Crystal & Space group & Case & measured & Theory & Remark & Result \\
\hline
Ga2NCl & P-6m2 & - & - & r²SCAN0 & - & theoretical smallest direct gap 1.896 eV \\
GaBP$_2$ & R3m & - & - & MACE-MPA-0 (machine-learned potential) & - & shear modulus (Hill average) 46.07 GPa; Young's modulus (Hill average) 119.0 GPa; elastic constant C11 143.5 GPa; elastic constant C12 54.47 GPa; elastic constant C13 64.00 GPa; elastic constant C33 228.6 GPa \\
CoAl & R-3m & spins ferromagnetic & - & PBE & - & density of states within about 0.4 eV of the Fermi level 0.906 states/eV per atom; spin polarisation near the Fermi level -35.41 %; largest spin moment on one atom 0.720 μB \\
ordered Zn$_{0.5}$Cd$_{0.5}$SiO$_3$ & Cm & +1.5% biaxial strain in the (010) plane & - & PBEsol & - & longest distance from Zn to its first shell of neighbours 2.003 Å; strain normal to the (010) plane -0.890 % \\
ordered Ga$_{0.5}$Al$_{1.5}$O$_3$ & R3 & -2% uniaxial strain along [11-20] & Ga0.5Al1.5O3 (alloy, R-3c): band gap = 7.88 eV (film, XPS energy-loss onset) & HSE06@PBE & - & theoretical band gap 6.74 eV \\
WCr$_3$O$_{12}$ & Pm & +1.2% biaxial strain in the (001) plane & - & rev-vdW-DF2 & - & lattice constant a 4.092 Å; lattice constant b 3.564 Å; lattice constant c 13.26 Å; density 4.567 g/cm³; mean distance to the nearest neighbour 1.690 Å; shortest distance from Cr to its first shell of neighbours 1.575 Å \\
ordered Sc$_{0.8}$Al$_{0.2}$N & R-3m & - & - & PBE & - & volume 10.9 Å³/atom \\
ordered WSe$_{1.75}$Te$_{0.25}$ & Pm & -0.8% biaxial strain in the (001) plane & - & PET-OMat-S+D3(BJ) (machine-learned potential) & - & volume 20.4 Å³/atom \\
YInAl$_2$O$_6$ & P-3m1 & - & - & PBEsol & - & energy of formation -2.86 eV/atom \\
Pb3P2O8 & C2 & - & Pb3P2O8 (C2/c): volume = 15.05 Å³/atom (diffraction) & PBEsol & - & volume 14.0 Å³/atom \\
SbB$_5$N$_6$ & Amm2 & - & - & PBE+D2 & - & density of states within about 0.4 eV of the Fermi level 0.202 states/eV per atom \\
AsBa$_{2}$Br$_{2}$Cs & P-6m2 & - & - & PBE & without LO-TO splitting & top optical phonon 152 cm-1 \\
ordered ZnSe$_{0.5}$Te$_{0.5}$ & R3m & +1.5% biaxial strain in the (0001) plane, other dimensions held & - & PBEsol & - & lowest optical phonon at the zone centre (negative if imaginary) 45.31 cm⁻¹ \\
RbKS$_3$ & Cmc2$_1$ & - & - & PBEsol & - & longest distance from K to its first shell of neighbours 3.678 Å \\
Pb$_2$CdSeTe$_2$ & P3m1 & at 3 GPa & - & LDA & - & shear modulus (Hill average) 24.90 GPa; Young's modulus (Hill average) 66.69 GPa; elastic constant C11 100.1 GPa; elastic constant C12 49.02 GPa; elastic constant C13 59.47 GPa; elastic constant C33 86.64 GPa \\
lithium niobate-type TiFeO$_3$ & - & - & - & PBE & - & net moment 0.80 μB/atom \\